Computed values

As3H5O10 (space group P-1) was studied in the RPA on the volume (on r²SCAN's orbitals), where its volume by the RPA equals 10.28 Å³ per atom. In experiments on As3H5O10 (P-1), the volume is 10.29 Å³/atom (diffraction).

Within HSE06 fit to orders, Mn3Si2Se6 (space group P-31c) (transition: Curie) is found to have a mean-field Curie temperature by the fit to orders in HSE06 of 151 K and a Curie-Weiss temperature by the fit to orders in HSE06 of -219 K.

Hf3TiN2 (space group Amm2) was studied in r2SCAN, where its formation energy equals -1.35 eV per atom.

BaBS3 (space group P1) was studied in the RPA on formation and cohesion (on r²SCAN's orbitals), where its cohesive energy by the RPA equals 4.41 eV per atom and its formation energy by the RPA equals -1.29 eV per atom.

Na2BaMg(PO4)2 (space group P-3) was studied in r2SCAN, where its volume equals 12.1 Å³ per atom. Experimentally, Na2BaMg(PO4)2 (P-3) has a volume of 12.17 Å³/atom (diffraction).

suolunite (Ca2Si2O5(OH)2·H2O) (space group Fdd2) was studied in r²SCAN+rVV10, where its shear modulus equals 46 GPa and its Young's modulus equals 114 GPa.

CMn4 (space group Pm-3m) was studied in r2SCAN, where its formation energy equals -0.08 eV per atom.

galena (PbS) (space group Fm-3m) was studied in r2SCAN, where its net magnetic moment equals 0.00 μB per atom.

AuGa (space group Pnma) was studied in r2SCAN, where its density equals 12.48 g/cm³, its energy above competing phases equals -19 meV/atom, its cohesive energy equals 3.35 eV/atom and its states at Fermi level equals 0.24 per eV per atom.

Within r2SCAN, chalcopyrite-type P2SiZn is found to have a formation energy of -0.40 eV per atom. In experiments on it, the formation enthalpy is -123.9 kJ/mol.

Nb3Ir (space group Pm-3n) was studied in r2SCAN, where its energy given off on taking up H2 equals 0.49 eV per molecule and its mass that the first step takes up as H2 equals 0.86 %.

Within HSE06, N6Sr (space group Fddd) is found to have a Young's modulus in HSE06 of 47 GPa, a shear modulus of 18.3 GPa, a bulk modulus in HSE06 of 38 GPa and a polycrystalline Poisson's ratio of 0.295. When N6Sr (Fddd) is measured, the bulk modulus is 26 GPa.